r2SCAN+rVV10 run on HgRb6Se4 (space group P6_3mc) finished: mean atomic volume = 36.7 A^3/atom
HSE06 run on Be2Ge2AsP3 (space group C2) finished: mean atomic volume = 17.9 A^3/atom
r²SCAN run on FeSiB (space group Pnnm) finished: mean atomic volume = 10.8 A^3/atom
r²SCAN run on In2Mg3Ge3 (space group Pnma) finished: mean atomic volume = 22.7 A^3/atom
r2SCANh run on YbO (space group Fm-3m), spin-unpolarized finished: mean atomic volume = 13.9 A^3/atom [expt.: YbO (Fm-3m): volume 14.35 Å³/atom (diffraction)]
r²SCAN run on CdSb2O6 (space group P-31m) finished: mean atomic volume = 12.9 A^3/atom
r2SCAN+rVV10 run on NbSe2Cl2 (space group P-1) finished: mean atomic volume = 23.8 A^3/atom [expt.: volume 23.68 Å³/atom (diffraction)]
r²SCAN run on NiNdP2 (space group I-4m2) finished: mean atomic volume = 17.7 A^3/atom
HSEsol run on Be16Si16BiAs31 (space group C2) finished: mean atomic volume = 18.7 A^3/atom
HSEsol run on HfGe2O6 (space group Pbcn) finished: mean atomic volume = 9.6 A^3/atom
HSEsol run on Sr16CdZn7P16 (space group P1) finished: mean atomic volume = 24.8 A^3/atom
B3LYP run on Ba7ZnW8O32 (space group I-4), no spin finished: mean atomic volume = 16.8 A^3/atom
r2SCAN+rVV10 run on Be2Au (space group Fd-3m) finished: mean atomic volume = 10.9 A^3/atom
r2SCANh run on BeZn24Mg11O36 (space group Fmm2) finished: mean atomic volume = 11.6 A^3/atom
r²SCAN run on CuPdHf4 (space group P4/mmm) finished: mean atomic volume = 18.9 A^3/atom
r2SCAN+rVV10 run on PbTl2Sb (space group Pbcm) finished: mean atomic volume = 30.9 A^3/atom